With r2SCAN+rVV10, we obtain for Sc2IBr2 (space group C2/m) a 3d orbital population per Sc atom (occupied states) of 1.8, a Sc 3d-band center vs. VBM (occupied states) of -1.97 eV, a 5p orbital population per I atom (occupied states) of 5.3, an I 5p-band center vs. VBM (occupied states) of -4.12 eV, a 4p orbital population per Br atom (occupied states) of 5.4 and a Br 4p-band center vs. VBM (occupied states) of -4.60 eV.

With r2SCAN, we obtain for ScAm(BO3)2 (space group R-3) an average volume of scandium atoms by Bader partitioning of 8.3 Å³, an average volume of americium atoms by Bader partitioning of 17.9 Å³, an average volume of boron atoms by Bader partitioning of 1.6 Å³ and an average volume of oxygen atoms by Bader partitioning of 14.2 Å³.

Calculations on PbFe2V2O8F2 (space group C2/m) with r2SCAN+U yield a volume of 13.3 Å³ per atom. Experiment gives it a volume of 13.29 Å³/atom (diffraction).

With r2SCAN, we obtain for Sc3Fe (space group Pnma) a ρλ along the worst axis of 72.0 ×10⁻¹⁶ Ω m².